Calculated properties

1. hexagonal boron phosphide (BP) [P63/mmc]: rVV10 cell volume per atom 16.6 Å³ per atom; vs observed: BP (F-43m): volume 11.68 Å³/atom (diffraction)
2. monoclinic GeN8Si2Sn3 [Pm], -1.2% biaxial strain in the (001) plane: MACE-MPA-0 (machine-learned potential) cell volume per atom 13.6 Å³ per atom
3. monoclinic AlCuSb4Te8 [C2/m]: rev-vdW-DF2 cell volume per atom 29.6 Å³ per atom
4. α-pentatantalum trisilicide [I4/mcm], -1.6% biaxial strain in the (001) plane: DFT (r2SCAN) cell volume per atom 15.5 Å³ per atom; vs observed: unstrained Ta5Si3 (I4/mcm): volume 15.76 Å³/atom (diffraction)